Computed values

formula  space group  case  measured  theory  calculated electronic band gap [eV]
PbHgSe2  R3m  -  -  LDA  0.38
Hg3S2Te  C2, No. 5  (100)-plane biaxial strain: +3.6%, cell clamped out of plane  -  GW (G0W0@PBE)  1.41
Y2InN3  Immm, No. 71  -  -  PBE  1.28
Cd2TiSnO6  R3, No. 146  under biaxial strain of +1.6% in the (0001) plane  -  LDA  1.93
ordered HgS0.4Se0.4Te0.2  Imm2, No. 44  [010], [100] shear strain component = +3%  -  PBEsol  0.00
ordered Mg0.5Zn0.5O  P3m1, No. 156  P3m1 configuration, 50% heteroatomic pairs  Mg0.5Zn0.5O (alloy, P63mc): band gap = 4.5 eV (film)  r2SCAN  2.31
rock-salt AlN  -  pressurized to 6 GPa  AlN (hexagonal) at ambient pressure: band gap = 6.2 eV (300 K, direct)  PBE0+D3(BJ)  7.03
NaAgO2  C2/m, No. 12  [010], [100] shear strain component = +4.5%  -  vdW-DF-C09  0.40